At the PBEsol+DMFT level, Zr3TiO8 (P-43m) shows a largest long-lived d-shell local moment in the paramagnetic state of 0.000 Bohr magnetons and a highest instantaneous on-site magnetic moment of the d electrons of 1.181 Bohr magnetons. According to r²SCAN, rock salt NZr has a c33 of 567.2 GPa, a c44 of 126.1 GPa, a Voigt-Reuss-Hill Poisson ratio ν_VRH of 0.246, an aggregate compressional wave velocity V_P of 8.134 km s⁻¹, an aggregate shear-wave velocity V_S of 4.721 km s⁻¹ and a Debye temperature from elastic constants of 680.0 K. In the lab, it shows a C44 of 138 GPa (295 K, neutron scattering), a Poisson's ratio of 0.25 and a Debye temperature of 515 K (calorimetric). At the PET-OMat-S (machine-learned potential) level, AgMgY₂ (P4mm) shows a volume of 25.7 Å3/atom. According to LDA, AuPd₂Sr₄ (R3m) (R3m-type order, 75% pairs of dissimilar atoms) has a density of states N(E) averaged over approximately E_F ± 0.4 eV of 0.554 states/eV per atom. At the MACE-MPA-0 (machine-learned potential) level, BaGaBO4 (Pnma) shows a bulk modulus K of 98 GPa. According to PBEsol, Fe₆GaSi (P6̄m2) has a formation energy from the elements of -0.22 eV atom⁻¹. At the PET-OMat-S (machine-learned potential) level, CoIn₁₂Ni (I4/mmm) ((110) in-plane biaxial strain of -1.5%) shows a volume of 23.9 Å3/atom. At the MS1 level, C2H6Cu (P21/c) shows a density of states N(E) averaged over approximately E_F ± 0.4 eV of 0.086 states/eV per atom. At the PBEsol+U level, MnSnTe₄Tl₂ (I4̄2m) ((001) in-plane biaxial strain of +2%) shows a computed bandgap of 0.62 eV. At the optB88-vdW level, C₃SiTaV (P3m1) (-1% uniaxial strain parallel to [11̄00]) shows a density of states N(E) averaged over approximately E_F ± 0.2 eV of 0.475 states/eV per atom. At the HSE06+D3 level, Mg₃O₆Sn₂Zn (P4mm) (at 1.5 GPa) shows a computed bandgap of 2.41 eV. At the HSE06 level, Sr2Cu2BiSb (P-4m2) shows a c33 of 97.69 GPa, a c44 of 5.35 GPa, a Voigt-Reuss-Hill Poisson ratio ν_VRH of 0.359, an aggregate compressional wave velocity V_P of 3.149 km s⁻¹, an aggregate shear-wave velocity V_S of 1.475 km s⁻¹ and a Debye temperature from elastic constants of 165.1 K.